Simulation summary

1. B2 AgLa: r2SCAN+D3 second-order elastic constant C33 74.1 GPa, second-order elastic constant C44 24.0 GPa, second-order elastic constant C66 24.0 GPa [lab value: C44 = 20.9 GPa (270 K, elastic constant measurement)]
2. EuBiW2O9 (Pnma): B3LYP computed direct band gap 2.69 eV
3. KAsSe2 (Cc): r2SCAN V/N 31.9 A^3/atom [lab value: KAsSe2 (P1): volume = 30.79 Å³/atom (diffraction)]
4. SnNbNi2 (Fm-3m): r2SCAN V/N 14.5 A^3/atom [lab value: volume = 14.58 Å³/atom (diffraction)]
5. GdCd4O10B3 (Cm): HSE06+D3 spin moment of gadolinium 6.85 Bohr magnetons
6. tetragonal pentatantalum trisilicide: r2SCAN+rVV10 formation energy -0.68 eV per atom [lab value: formation enthalpy = -334.7 kJ/mol (298 K)]
7. C15 Pt2Tm: HSE06 (remark: 4f moments left out) magnetic moment per atom 0.06 Bohr magnetons per atom
8. cubic silver orthophosphate: vdW-DF3-opt2 lattice parameter along the a axis 6.023 Å [lab value: a = 6.026 Å (diffraction)]